{"compound": "KCdI2Br", "space_group": "P4/mmm", "method": "DFT (PBEsol)", "lattice constant a [Å]": 5.871, "length of lattice vector c [Å]": 5.418, "volumetric mass density [g/cm3]": 4.315, "nearest-neighbor distance averaged over all atoms [Å]": 3.057}
{"compound": "La2PN", "space_group": "P4/mmm", "method": "DFT (PBE)", "second-order elastic constant C44 [GPa]": 46.19}
{"compound": "GeSiO4", "space_group": "Cmmm", "method": "GW (G0W0@PBE)", "calculated smallest valence-to-conduction band gap at the same k-point [eV]": 5.370}
{"compound": "Cd1 O10 Sn4 Zn1", "space_group": "Amm2, no. 38", "method": "DFT-LDA", "electron effective mass [m_e]": 0.20}
{"compound": "Ba1 Ca1 Ga4 O8", "space_group": "Imm2, no. 44", "system": "+1% biaxial strain in the (001) plane", "method": "HSE06@PBE", "calculated VBM–CBM gap [eV]": 4.90}
{"compound": "ZrTi2N3", "space_group": "I4/mmm", "system": "-1% biaxial strain in the (001) plane", "method": "PET-MAD-S 1.6 (machine-learned potential)", "lowest zone-center optical phonon frequency (negative if imaginary) [cm-1]": 161.2}
{"compound": "Cs1 Re1 S4", "space_group": "I41/amd, no. 141", "method": "DFT (PBE)", "formation energy from the elements [eV/atom]": -0.58}
{"compound": "C1 Ge2 Si1", "space_group": "P3m1, no. 156", "method": "DFT-LDA", "near-Fermi-level density of states (DOS, window half-width ≈ 0.2 eV) [states/eV per atom]": 0.311, "avg. Fermi velocity vF [10⁵ m/s]": 8.954}
{"compound": "Lu2 Nb1 O8 Ta1", "space_group": "P2, no. 3", "method": "MACE-MPA-0+D3(BJ) (machine-learned potential)", "average volume per atom [Å^3/atom]": 11.8}
{"compound": "NiCo3Si8", "space_group": "R-3m", "system": "at 7.5 GPa", "method": "DFT (PBE)", "lattice constant a [Å]": 3.745, "length of lattice vector c [Å]": 36.80, "volumetric mass density [g/cm3]": 5.129, "nearest-neighbor distance averaged over all atoms [Å]": 2.275, "mean Ni-site bond distance (CN = 8) [Å]": 2.317}
{"compound": "Fe1 Mo1 P2", "space_group": "P-3m1, no. 164", "method": "r2SCAN meta-GGA", "near-Fermi-level density of states (DOS, window half-width ≈ 0.2 eV) [states/eV per atom]": 0.588, "avg. Fermi velocity vF [10⁵ m/s]": 3.140}
{"compound": "anatase HfO2", "space_group": "I41/amd, no. 141", "method": "vdW-DF", "average volume per atom [Å^3/atom]": 14.6, "measured": "HfO2 (P21/c): volume = 11.53 Å³/atom (diffraction)"}
{"compound": "Ag1 In1 Sb2", "space_group": "P-6m2, no. 187", "method": "DFT-LDA", "K0 [GPa]": 65}
{"compound": "Hf1 N2 V1", "space_group": "P-6m2, no. 187", "method": "SevenNet-0 (machine-learned potential)", "average volume per atom [Å^3/atom]": 10.2}
{"compound": "Au1 Pt1", "space_group": "P-6m2, no. 187", "method": "DFT (PBEsol)", "volumetric mass density [g/cm3]": 20.33, "nearest-neighbor distance averaged over all atoms [Å]": 2.778, "lattice constant a [Å]": 2.778, "length of lattice vector c [Å]": 4.790, "minimum nearest-neighbour distance for Au [Å]": 2.778}
{"compound": "Mg3 O4 Zn1", "space_group": "Pm-3m, no. 221", "system": "+0.75% shear strain between [001] and [110]", "method": "revPBE+U+D4", "electron effective mass [m_e]": 0.28}
{"compound": "In2Ga2AlP5", "space_group": "R3m", "method": "HSE06 hybrid DFT", "calculated VBM–CBM gap [eV]": 1.82}
{"compound": "Cd1 Pb1 S2", "space_group": "P-6m2, no. 187", "system": "on the lattice of PbCdSe2", "method": "DFT-LDA", "remark": "doubtful: a control may not isolate what it is meant to, or may not be quite as described", "near-Fermi-level density of states (DOS, window half-width ≈ 0.2 eV) [states/eV per atom]": 0.395}
{"compound": "Bi2 Ge1 Sn1 Te5", "space_group": "P1, no. 1", "system": "P1 order with 44% unlike pairs", "method": "PET-OMAD-S (machine-learned potential)", "energy per atom referenced to the Cm atomic arrangement [meV atom⁻¹]": -0.239}
{"compound": "Br3 Cl1 Cs4", "space_group": "Cmmm, no. 65", "system": "-1.5% biaxial strain in the (001) plane, other dimensions held", "method": "DFT (PBE)", "strain energy per atom [meV atom⁻¹]": 2.063, "mean in-plane stress σ∥ (positive = tensile) [GPa]": -0.535}
{"compound": "Ni1 Ru1 Si4", "space_group": "R-3m, no. 166", "method": "PET-OMat-S (machine-learned potential)", "VRH shear modulus G [GPa]": 31.95, "Young's modulus (Voigt–Reuss–Hill average) [GPa]": 89.51, "second-order elastic constant C11 [GPa]": 185.3, "second-order elastic constant C12 [GPa]": 132.1, "second-order elastic constant C13 [GPa]": 123.9, "second-order elastic constant C33 [GPa]": 226.4}
{"compound": "As1 Ga1 In3 P1 Sb2", "space_group": "Pm, no. 6", "method": "PET-OMat-S (machine-learned potential)", "formation energy from the elements [eV/atom]": -0.17}
{"compound": "Eu7 Ge10 Hg4 Li4", "space_group": "Cmmm, no. 65", "method": "PBE+U", "formation energy from the elements [eV/atom]": -0.49}
{"compound": "Hf4 Si8 Ta3 Ti1", "space_group": "Pmm2, no. 25", "method": "DFT (PBE)", "average volume per atom [Å^3/atom]": 16.8}